First-principles data

With GGA-PBEsol, we obtain for Ga5 N6 Sc1 [R3] a lowest optical phonon at the zone centre (negative if imaginary) of 137.9 cm⁻¹, a mean electronic relative permittivity of 6.137, a long-wavelength refractive index (mean over directions) of 2.477 and a birefringence (extraordinary less ordinary index) of 0.048.
With GGA-PBEsol, we obtain for LN [P2_1/c] a lowest optical phonon at the zone centre (negative if imaginary) of 71.69 cm⁻¹.
Calculations on tetragonal PTO with RPBE+U (remark: doubtful: it relaxed to a cell whose proportions differ from the given one's by over 8%) yield a lowest optical phonon at the zone centre (negative if imaginary) of 90.17 cm⁻¹, a mean electronic relative permittivity of 5.427, a long-wavelength refractive index (mean over directions) of 2.330 and a birefringence (extraordinary less ordinary index) of 0.019. In experiments on PbTiO3 (P4mm), the electronic permittivity is 6.25 and the refractive index is 2.668 (ceramic, at 633 nm, 300 K, ellipsometry).
With PET-MAD-S 1.6 (machine-learned potential), we obtain for ordered Cd0.5Zn0.5Se0.5Te0.5 [R3m] a lowest optical phonon at the zone centre (negative if imaginary) of 40.16 cm⁻¹.
With r²SCAN, we obtain for Co1 Mn1 [P-6m2] a lowest optical phonon at the zone centre (negative if imaginary) of 214.8 cm⁻¹.
Calculations on yttrium niobate [P-4m2] with SevenNet-0 (machine-learned potential) yield a lowest optical phonon at the zone centre (negative if imaginary) of -139.9 cm⁻¹.
Calculations on Bi1 Ge1 Sb1 Se4 [R3m] with LDA yield a lowest optical phonon at the zone centre (negative if imaginary) of 47.26 cm⁻¹.
With PBEsol+D3(BJ), we obtain for ordered CdS0.5Se0.5 [P-6m2] ((0001) in-plane biaxial strain of -1.2%) a lowest optical phonon at the zone centre (negative if imaginary) of 75.04 cm⁻¹.
Calculations on In3 P1 Sb2 [Imm2] with PET-OMat-S (machine-learned potential) yield a lowest optical phonon at the zone centre (negative if imaginary) of 42.48 cm⁻¹.
With PET-OMat-S (machine-learned potential), we obtain for Nb4WCN4 [P3m1] a lowest optical phonon at the zone centre (negative if imaginary) of 88.93 cm⁻¹.
With GGA-PBEsol, we obtain for ordered KCaCl2.5Br0.5 [Cmmm] a lowest optical phonon at the zone centre (negative if imaginary) of -49.57 cm⁻¹, a mean electronic relative permittivity of 2.671 and a long-wavelength refractive index (mean over directions) of 1.634.
With GGA-PBE, we obtain for F2 H1 Li1 [R-3m] ((0001) in-plane biaxial strain of -2%) a lowest optical phonon at the zone centre (negative if imaginary) of 156.0 cm⁻¹, a mean electronic relative permittivity of 1.923, a long-wavelength refractive index (mean over directions) of 1.387 and a birefringence (extraordinary less ordinary index) of 0.106. When unstrained F2 H1 Li1 (R-3m) is measured, the refractive index is 1.408 (at 589 nm, greatest principal value).
With SevenNet-0 (machine-learned potential), we obtain for Na3 Nb2 O9 Ta1 [Cmmm] a lowest optical phonon at the zone centre (negative if imaginary) of -152.2 cm⁻¹.
Calculations on Cs2AgAsCl6 [Fm-3m] (on the lattice of Cs2AgSbCl6) with GGA-PBE yield a lowest optical phonon at the zone centre (negative if imaginary) of -38.05 cm⁻¹, a mean electronic relative permittivity of 4.337, a long-wavelength refractive index (mean over directions) of 2.083 and a birefringence (extraordinary less ordinary index) of 0.000.
With GGA-PBEsol, we obtain for ordered Ge0.5Si0.5O2 [Cmmm] ((001) in-plane biaxial strain of -1%) a lowest optical phonon at the zone centre (negative if imaginary) of 169.8 cm⁻¹.
With SevenNet-l3i5 (machine-learned potential), we obtain for N1 Se3 Tl3 [R3m] a lowest optical phonon at the zone centre (negative if imaginary) of -354.7 cm⁻¹.
Calculations on ordered MoS1.75Se0.25 [P3m1] with SevenNet-l3i5+D3(BJ) (machine-learned potential) yield a lowest optical phonon at the zone centre (negative if imaginary) of 13.69 cm⁻¹.
With PET-OMat-S (machine-learned potential), we obtain for barium sulphide [P6_3/mmc] (+0.8% [1-100] uniaxial strain) a lowest optical phonon at the zone centre (negative if imaginary) of 43.53 cm⁻¹.
With GGA-PBE, we obtain for Cd1 Pb1 S2 [P-4m2] (using the CdHgS2 cell parameters) a lowest optical phonon at the zone centre (negative if imaginary) of -40.48 cm⁻¹.
With PET-OMat-S (machine-learned potential), we obtain for thiospinel zinc thiochromite a lowest optical phonon at the zone centre (negative if imaginary) of 114.7 cm⁻¹.
With r²SCAN, we obtain for Mn1 Zn3 [Pm-3m] (remark: not the ground state; doubtful) a lowest optical phonon at the zone centre (negative if imaginary) of 144.7 cm⁻¹.
With PW91, we obtain for Al1 N2 Y1 [P4/mmm] a lowest optical phonon at the zone centre (negative if imaginary) of -308.5 cm⁻¹.
With CHGNet 0.3.0+D3(BJ) (machine-learned potential), we obtain for ordered Cd0.5Zn0.5S [P3m1] a lowest optical phonon at the zone centre (negative if imaginary) of 39.56 cm⁻¹.
With GGA-PBEsol, we obtain for Ag1 Mo1 [P2_1/m] a lowest optical phonon at the zone centre (negative if imaginary) of 98.14 cm⁻¹.